| crystal | symmetry | system | experiment | theory | result |
|---|---|---|---|---|---|
| YTaN2O | Pnma, no. 62 | - | - | r2SCAN+D3(BJ)-ATM | mean atomic volume 12.2 A^3/atom |
| NbRu3 (100) surface | I4/mmm, no. 139 | 3.8 Å thick layer | - | HSE06 hybrid DFT | electronic density of states near the Fermi level (within about 0.2 eV) 1.081 states/eV per atom |
| Li2TeI6 | - | atomically thin sheet | - | r2SCAN meta-GGA | electron affinity 4.22 eV |
| B2 TiRu | Pm-3m, no. 221 | substitutional Si on the Ti site (Si_Ti), sublattice concentration 1/16 | - | BEEF-vdW | electronic density of states near the Fermi level (within about 0.4 eV) 0.293 states/eV per atom |
| Y4Al4O11 | Pm, no. 6 | - | - | r2SCAN meta-GGA | lattice constant a 5.176 angstrom; cell length b 7.346 angstrom; c lattice constant 5.322 angstrom |
| TlCuSe | P4/nmm, no. 129 | neutral Tl monovacancy (V_Tl), supercell of 24 atoms | TlCuSe (P4/nmm): band gap = 0.56 eV (polycrystal, doped, Arrhenius fit of Hall carrier density) | vdW-DF3-opt1 | calculated largest Eg near the Fermi energy 0.221 eV; calculated HOMO-LUMO gap 0.000 eV |
| Fr2NaTlF6 | Fm-3m, no. 225 | neutral Fr monovacancy (V_Fr), supercell of 40 atoms | - | DFT (PBEsol) | net μ_spin per cell 1 μ_B |
| LaPtGa2 (001) surface | Cmcm, no. 63 | 8.6 Å thick layer | - | r2SCAN+SOC | electronic density of states near the Fermi level (within about 0.2 eV) 0.836 states/eV per atom |